Simulation summary

Within r2SCAN, TaTiSi2 [No. 123] is found to have a density of states within about 0.2 eV of the Fermi level of 0.542 states/eV per atom, a mean Fermi velocity of 4.576 10⁵ m/s, a shear modulus (Hill average) of 56.00 GPa, a Young's modulus (Hill average) of 148.7 GPa, an elastic constant C11 of 216.2 GPa and an elastic constant C12 of 160.5 GPa.
Within PBE, Al2TiLuO6 [No. 123] is found to have a volume of 9.7 Å³/atom.
Within r2SCAN, γ-MoC [P-6m2] is found to have a density of states within about 0.2 eV of the Fermi level of 0.196 states/eV per atom, a mean Fermi velocity of 5.791 10⁵ m/s, a shear modulus (Hill average) of 255.6 GPa, a Young's modulus (Hill average) of 621.5 GPa, an elastic constant C11 of 650.5 GPa and an elastic constant C12 of 219.8 GPa.
Within SevenNet-0 (machine-learned potential), hexagonal WO3 [No. 191] (P = 15 GPa) is found to have a volume of 14.5 Å³/atom. Measurements on WO3 (P6/mmm) at ambient pressure find a volume of 14.99 Å³/atom (diffraction).
Within PET-OMat-S (machine-learned potential), Bi4Ag4Hf2SrBa [No. 160] is found to have an energy of formation of -0.10 eV/atom.
As2Sb2S3Se3 [No. 160] (P = 1 GPa) was studied in r2SCAN, where its hole mass (harmonic mean over directions) equals 0.412 m_e.
AuFe [R-3m] was studied in PBE, where its volume equals 15.3 Å³/atom.
Within PBEsol, AlTi2N MAX phase (under biaxial strain of -2% in the (0001) plane) is found to have a volume of 12.5 Å³/atom.
alpha-NaS (-3% strain along [1-100], no Poisson relaxation) was studied in HSE06@PBE, where its theoretical band gap equals 1.77 eV.
SnIn2CuAu4 [No. 25] (P = 8 GPa) was studied in PBE+D3(BJ), where its density of states within about 0.2 eV of the Fermi level equals 0.340 states/eV per atom.
Ta3C2 [No. 160] was studied in PBE, where its density of states within about 0.2 eV of the Fermi level equals 0.434 states/eV per atom, its shear modulus (Hill average) equals 134.6 GPa, its Young's modulus (Hill average) equals 346.2 GPa, its elastic constant C11 equals 472.6 GPa, its elastic constant C12 equals 149.1 GPa and its elastic constant C13 equals 179.1 GPa.
ZnP2O6 [No. 9] was studied in PBEsol, where its shortest distance from P to its first shell of neighbours equals 1.488 Å and its longest distance from P to its first shell of neighbours equals 1.615 Å.
Within TASK, B1 SrS (P = 4.5 GPa) is found to have a mean electron mass of 0.41 m_e.
SnGeO4 [P21/c] (+2% biaxial strain in the (001) plane) was studied in PBE, where its longest distance from Sn to its first shell of neighbours equals 2.109 Å and its strain normal to the (001) plane equals -1.325 %.
rock-salt NaH was studied in PBE, where its volume equals 14.1 Å³/atom. Experimentally, it has a volume of 14.53 Å³/atom (diffraction).
Within MS2, ZnPtY [No. 107] is found to have a density of states within about 0.2 eV of the Fermi level of 0.431 states/eV per atom and a mean Fermi velocity of 5.268 10⁵ m/s.
Within PBE0@PBE, InAl5Sb4As2 [No. 8] is found to have a theoretical smallest direct gap of 1.756 eV.
A two-dimensional (2D) nanosheet of SnO2 (uniaxial strain of +2% in the sheet plane, transverse to the shortest primitive vector) was studied in vdW-DF2, where its energy relative to the unstrained cell equals 3.708 meV/atom and its uniaxial stress, positive in tension equals 1.845 N/m.
Within PBE, Al2NiTa [No. 119] (+3% strain along [110], no Poisson relaxation) is found to have a density of states within about 0.2 eV of the Fermi level of 0.798 states/eV per atom, a mean Fermi velocity of 3.131 10⁵ m/s, an energy relative to the unstrained cell of 11.90 meV/atom and a uniaxial stress, positive in tension of 8.050 GPa.
Within PBEsol, TaZrCaKO6 [No. 216] is found to have a mean electron mass of 0.46 m_e.
Cs2IBr [No. 123] was studied in PET-MAD-S 1.6 (machine-learned potential), where its shear modulus (Hill average) equals 8.58 GPa, its Young's modulus (Hill average) equals 21.00 GPa, its elastic constant C11 equals 27.28 GPa, its elastic constant C12 equals 5.05 GPa, its elastic constant C13 equals 5.50 GPa and its elastic constant C33 equals 27.39 GPa.
Ti2Si3C3Sn2 [No. 160] was studied in TPSS, where its net moment equals 0.07 μB/atom.
Within PBE+D3(BJ), HfSiS [No. 129] is found to have a lowest optical phonon at the zone centre (negative if imaginary) of 104.4 cm⁻¹.
Within PBE+D3(BJ), Al2NP [No. 187] (P = 6 GPa) is found to have a volume of 14.8 Å³/atom.
SiO2 [No. 33] (uniaxial [001] strain of -0.8%) was studied in optB88-vdW, where its volume equals 13.0 Å³/atom. In experiments on unstrained SiO2 (P3221), the volume is 12.56 Å³/atom (diffraction).
Ta10Ge5Si [Fmm2] (-1.2% biaxial strain in the (001) plane) was studied in MACE-MPA-0 (machine-learned potential), where its energy relative to the unstrained cell equals 6.423 meV/atom and its mean in-plane stress, positive in tension equals -5.311 GPa.
Ge3Si [No. 156] (under +2.25% shear between [0001] and [11-20]) was studied in GFN1-xTB (tight binding), where its theoretical band gap equals 0.17 eV.
Al4Ba [No. 139] was studied in PBEsol, where its volume equals 22.9 Å³/atom.
Within PBEsol, Li2GeO3 [No. 36] is found to have a lattice constant a of 9.612 Å, a lattice constant b of 5.464 Å, a lattice constant c of 4.855 Å, a density of 3.504 g/cm³, a mean distance to the nearest neighbour of 1.809 Å and a shortest distance from Li to its first shell of neighbours of 1.929 Å. In experiments on Li2GeO3 (Cmc21), a = 9.634, b = 5.481, c = 4.843 Å (diffraction, on the paper's own axes) and the density is 3.5 g/cm³ (single crystal, 293 K, ultrasonic velocity).
GaPdYO4 [No. 107] was studied in MACE-MPA-0 (machine-learned potential), where its volume equals 12.8 Å³/atom.
Ni8GeSi7 [Pm] (+4.5% uniaxial strain along [100]) was studied in PBE, where its density of states within about 0.4 eV of the Fermi level equals 0.316 states/eV per atom and its uniaxial stress, positive in tension equals 4.229 GPa.
Within PBEsol, cubic BaSnO3 [Pm-3m] (-0.75% uniaxial strain along [110]) is found to have a volume of 14.0 Å³/atom. Experimentally, unstrained BaSnO3 (Pm-3m) has a volume of 13.87 Å³/atom (diffraction).